DFT results

| compound | symmetry | system | experiment | method | remark | calculated band gap [eV] |
|---|---|---|---|---|---|---|
| Tl2CrMnCl6 | P4/mmm, #123 | -1% [100] uniaxial strain | - | DFT (PBE) | - | 0.00 |
| ZrTi3Si2Ge2 | Pm | +0.8% biaxial strain in the (010) plane | - | DFT (PBE) | - | 0.00 |
| MnZn3SeTe3 | Amm2, #38 | pressure: 4 GPa | - | HSE06 hybrid DFT | - | 1.71 |
| wurtzite AlSb | P63mc | +0.75% biaxial strain in the (0001) plane | unstrained AlSb (phase not stated): band gap = 1.6 eV (indirect, approximate absorption edge, optical absorption) | GW (G0W0 from LDA) | - | 1.25 |
| titanium(IV) oxide (TiO2) | P4_2/nmc, #137 | - | TiO2 (phase not stated): band gap = 3.0 eV (298 K) | MS2 | - | 2.97 |
| Ge2As2Te5 | P-3m1, #164 | - | - | HSE03 | doubtful: the k-points may have missed a band edge, or a crossing of bands | 0.47 |
| orthorhombic tridymite (SiO2) | C2221 | +1% biaxial strain in the (001) plane | unstrained SiO2 (P3121): band gap = 8.6 eV (XPS valence edge plus core-level electron energy loss onset) | GLLB-SC | - | 9.97 |
| ordered Sr0.5Ca0.5RuO3 | I-42m, #121 | - | - | DFT-LDA | - | 0.00 |
| wurtzite AlN | P63mc | - | band gap = 6.2 eV (wurtzite, 298 K) | HSE06 hybrid DFT | - | 5.55 |
| Ge2HfSnO6 | P4/mmm, #123 | - | - | DFT (PBE) | - | 1.44 |
| Ir2GaAs | P-6m2, #187 | - | - | r2SCAN meta-GGA | - | 0.00 |
| Cu2OSe | P-4m2, #115 | applied [100]–[001] shear of +6.75% | - | r2SCAN meta-GGA | - | 0.00 |
| ordered Mg0.4Cd0.2Zn0.4O | R3m, #160 | - | - | HSE06 hybrid DFT | - | 2.09 |
| ordered In0.5Ga0.5As | R-3m, #166 | cell parameters taken from InGaSb2 | In0.5Ga0.5As (alloy): band gap = 0.8 eV (polycrystal, 100 K, direct, n = 5e16 to 2.5e18 cm-3, photoconductivity) | DFT-LDA | - | 0.00 |
| Ta2O5 | Cmmm | +0.5% biaxial strain in the (001) plane | unstrained Ta2O5 (phase not stated): band gap = 4.0 eV (approximate) | HSE06@PBE | - | 3.97 |
| GaB5N3P3 | P-6m2, #187 | - | - | HSE06@PBE | - | 0.95 |
| YAuO3 | R32 | on the lattice of YInO3 | - | AM05 | - | 0.00 |
| CdYPd | P-62m, #189 | - | - | r2SCAN meta-GGA | - | 0.00 |
| InGaNAs | P3m1, #156 | - | - | optB88-vdW | - | 0.00 |
| Sr2HfLaO6 | Fm-3m, #225 | - | - | r2SCAN meta-GGA | - | 0.00 |
| AlB2N3 | Amm2, #38 | pressure: 3 GPa | - | HSE06@PBE | - | 3.56 |
| TaTi3Si4 | Pmmm | - | - | r²SCAN+D3(BJ) | - | 0.00 |
| ordered Sn1.5Ge1.5N4 | Pm, #6 | - | - | DFT-LDA | - | 0.78 |
| B20 ruthenium monosilicide | - | under biaxial strain of +1.5% in the (110) plane, other dimensions fixed | unstrained RuSi (P213): band gap = 0.26 eV (electrical transport) | PBE0@PBE | doubtful: the step to a band edge, which was taken from another method's bands, may not hold here | 0.82 |
| PtPdSe4 | P2_1/c, #14 | - | - | HSE06@PBE | - | 0.69 |
| BaB2ZrO6 | R-3, #148 | - | - | HSE06@PBE | - | 6.48 |
| Cs2CuBiBr6 | P4/mmm, #123 | - | - | DFT-LDA | - | 0.00 |
| NbSiC2 | P-4m2, #115 | ordered, space group Pm, 67% unlike pairs | - | DFT (PBEsol) | - | 0.00 |
| ordered Sn0.5Si0.5O2 | Cmmm, #65 | - | - | PW91 | - | 1.32 |
| BaPbZr2O6 | Amm2, #38 | (001) biaxial strain, ε = +4.5% | - | PBE0@PBE | - | 5.40 |
| ordered Sc0.5Al0.5N | P3m1, #156 | - | - | revTPSS | - | 3.07 |
| ordered W0.25Mo0.75SSe | Pm, #6 | (001) biaxial strain, ε = -2% | - | DFT (PBE) | - | 0.91 |